Simulation summary

formula	symmetry	case	lab value	theory	remark	top zone-centre optical mode [cm⁻¹]
Ag₂ZnTiTe₄	I4̄, tetragonal	-	-	SevenNet-l3i5 (machine-learned potential)	without LO-TO splitting	257
AgInRuH₆	P312, trigonal	-	-	HSE06 hybrid DFT	without LO-TO splitting	1858
Ag₂SiSTe₂	Cmc2₁, orthorhombic	-	-	PET-OMat-S (machine-learned potential)	without LO-TO splitting	412
La₃In₂Ga	P3̄m1, trigonal	uniaxially strained by +0.75% along [112̄0]	-	r2SCAN meta-GGA	without LO-TO splitting	143
BiSBr	P21/m	+0.8% biaxial strain in the (100) plane	BiSBr (Pnma): highest zone-centre phonon 287 cm⁻¹ (at room temperature, by Raman spectroscopy, on crystals)	MACE-MPA-0+D3(BJ) (machine-learned potential)	without LO-TO splitting	272
MoCo	P4/mmm, tetragonal	-2% isotropic strain within the (001) plane	-	BEEF-vdW	without LO-TO splitting	241
CaAl₂C₂	P3̄m1, trigonal	-	-	MACE-MPA-0 (machine-learned potential)	without LO-TO splitting	569
TiCl₄	I4̄2m, tetragonal	-	-	DFT-LDA	without LO-TO splitting	489
FeB-type HfSi	-	-	-	HSE06 hybrid DFT	without LO-TO splitting	410
ScBa2TaO6	Amm2	-	-	PET-OMAD-S (machine-learned potential)	doubtful; without LO-TO splitting	733
CsCl-type RhGa	-	-	-	PET-OMat-S (machine-learned potential)	without LO-TO splitting	177
InAl₂As₂Sb	Pm, monoclinic	-	-	HSE06 hybrid DFT	without LO-TO splitting	356
MgZnS₂	P4̄m2, tetragonal	+2% isotropic strain within the (001) plane	-	DFT (PBEsol)	without LO-TO splitting	348
Ba₄SeTe₃	Pmmm, orthorhombic	-	-	PET-MAD-S 1.6 (machine-learned potential)	without LO-TO splitting	119
MnGe	P213	at 5 GPa	-	DFT (PBEsol)	without LO-TO splitting	343
In₃GaP₄	P4̄m2, tetragonal	-	-	HSE06 hybrid DFT	without LO-TO splitting	355
Sr₂YBiO₆	C2/m, monoclinic	-	-	r2SCAN meta-GGA	without LO-TO splitting	684
HfTa₄NbC₆	P3m1, trigonal	-	-	DFT (PBEsol)	without LO-TO splitting	689
YAu	Cmcm	-	-	PET-OMat-S (machine-learned potential)	without LO-TO splitting	153
Li₂SnO₃	Cmmm, orthorhombic	uniaxially strained by +1.2% along [100]	-	DFT-LDA	without LO-TO splitting	630
Au₂Ag	Immm, orthorhombic	-	-	DFT (PBEsol)	without LO-TO splitting	144
Ta₇Pt	I4/mmm, tetragonal	uniaxially strained by -0.5% along [100]	-	HSE06 hybrid DFT	without LO-TO splitting	195
YIn₄As₅	I4̄m2, tetragonal	-	-	DFT (PBEsol)	without LO-TO splitting	235
wurtzite BeTe	-	-	BeTe (F-43m): highest zone-centre phonon 461 cm⁻¹ (film, Raman scattering)	HSE06 hybrid DFT	without LO-TO splitting	514